In5AlP3As3 (space group P3m1); PET-OMat-S (machine-learned potential); volume: 27.0 Å³ per atom
NiCuTe (space group F-43m), at 20 GPa; GGA-PBEsol; lowest q = 0 optical phonon frequency ν$_{opt}$ (minus sign if imaginary): 174.5 1/cm
NiSi (space group Pmmn); GGA-PBEsol; lowest q = 0 optical phonon frequency ν$_{opt}$ (minus sign if imaginary): 180.6 1/cm
Au$_6$InSn (space group Fm$\bar{3}$m); WC (remark: doubtful: it includes the strain energy of another functional's geometry); enthalpy of formation: -0.06 eV/atom
Ni$_2$PtAg$_3$Bi$_6$ (space group R$\bar{3}$); GGA-PBEsol; density of electronic states g(E) within roughly 0.4 eV on either side of the Fermi level: 0.405 states/eV per atom
Sc$_3$Ir$_2$In (space group P4/mmm); r²SCAN; enthalpy of formation: -0.96 eV/atom
RbScS2 (space group R-3m), on the lattice of RbYS2; HSE06; theoretical band gap E$_g$: 3.07 eV
BaZnO2 (space group Cmcm); MS-PBEl; theoretical band gap E$_g$: 2.54 eV
Ga$_2$Al$_2$N$_3$P (space group Cmm2); optB86b-vdW; theoretical band gap E$_g$: 0.24 eV
Cd$_2$Zn$_2$SSe$_3$ (space group Amm2); CAM-B3LYP; volume: 25.1 Å³ per atom
Mg$_2$Sc$_2$MoWO$_8$ (space group C2/m), at 10 GPa; r²SCAN (remark: not the ground state); total magnetic moment per atom: 0.00 μB/atom
Li$_3$CrMo$_2$O$_6$ (space group C2/m); GGA-PBEsol (remark: not the ground state; doubtful); incompressibility: 152 GPa
ScRu$_3$C (space group Pm$\bar{3}$m); SOGGA; enthalpy of formation: -0.28 eV/atom
K$_2$Na$_2$Cu$_4$Te$_3$Se (space group Cm); HSE06; D$_{calc}$: 4.537 g/cm³; nearest-neighbor distance averaged over all atoms: 2.780 Å; length of lattice vector a: 19.94 Å; b-axis lattice constant: 4.388 Å; c-axis length: 7.600 Å; β angle of the conventional unit cell: 112.3 °
Ag$_8$Al (space group I4/mmm), -3% (110) biaxial strain; GGA-PBEsol; volume: 16.2 Å³ per atom
Fr$_3$At$_2$IBr$_3$Cl$_3$ (space group Cm); r²SCAN (remark: without LO-TO splitting); maximum zone-center phonon frequency (no LO-TO splitting): 234 1/cm
AgLa$_2$Y (space group I$\bar{4}$m2); PET-MAD-S 1.6 (machine-learned potential); volume: 29.4 Å³ per atom
Y$_3$PdCd$_2$ (space group P4/mmm); GGA-PBEsol; C33: 87.84 GPa; C44: 36.32 GPa; ν$_H$: 0.334; longitudinal sound speed in the polycrystalline material: 3.945 km s⁻¹; transverse wave speed c$_T$ in a polycrystalline solid: 1.968 km s⁻¹; Debye temperature (elastic): 229.3 K
In$_3$AlP$_3$As (space group R3m); r2SCAN+D3(BJ)-ATM; volume: 24.7 Å³ per atom
La2RuZn3 (space group R-3m); r²SCAN; bulk resistivity at room temperature: 87.2 uOhm cm
Ta$_2$Nb (space group I4/mmm); HSE06 (remark: without LO-TO splitting); maximum zone-center phonon frequency (no LO-TO splitting): 185 1/cm
BaCd$_2$O$_3$ (space group P$\bar{3}$m1); MACE-MPA-0 (machine-learned potential); G$_{VRH}$: 27.95 GPa; Hill-averaged Young's modulus: 76.42 GPa; C11: 140.5 GPa; C12: 86.68 GPa; C13: 66.27 GPa; C33: 143.3 GPa
ordered YGa$_{0.5}$Al$_{0.5}$ (space group P4/mmm); PET-OMAD-S (machine-learned potential); lowest q = 0 optical phonon frequency ν$_{opt}$ (minus sign if imaginary): 112.5 1/cm
InS (space group Pnnm), -4.5% biaxial strain in the (010) plane; GGA-PBEsol (remark: doubtful: it relaxed to a cell whose proportions differ from the given one's by over 8%); volume: 21.7 Å³ per atom [observed: unstrained InS (Pnnm): volume = 23.29 Å³/atom (diffraction)]
GeCu$_2$O$_4$ (space group Fddd); HSE06 (remark: without LO-TO splitting); maximum zone-center phonon frequency (no LO-TO splitting): 814 1/cm
GaAl$_2$As$_2$Bi (space group Cm), keeping the GaAl$_2$As$_2$Sb lattice; evGW0@r2SCAN; theoretical direct band gap: 1.369 eV
MgHfPtZn (space group F-43m); PET-OMat-S (machine-learned potential); incompressibility: 124 GPa
Cu$_2$CdSiSe$_2$Te$_2$ (space group C2); SevenNet-0+D3(BJ) (machine-learned potential); lowest q = 0 optical phonon frequency ν$_{opt}$ (minus sign if imaginary): 28.27 1/cm
YScIn$_2$N$_4$ (space group P4mm), -1% (001) biaxial strain; HISS; theoretical band gap E$_g$: 2.17 eV
GaBAsSb (space group Cc); PET-OMAD-S (machine-learned potential); enthalpy of formation: 0.07 eV/atom
La$_2$C$_2$P$_4$ClF (space group Pm); HSE06; m$_e$*: 0.50 m_e
Cs$_2$SiCl$_5$I (space group I4mm); PET-MAD-S 1.6+D3(BJ) (machine-learned potential); C44: 9.82 GPa; ν$_H$: 0.253; longitudinal sound speed in the polycrystalline material: 2.575 km s⁻¹; transverse wave speed c$_T$ in a polycrystalline solid: 1.480 km s⁻¹; Debye temperature (elastic): 155.4 K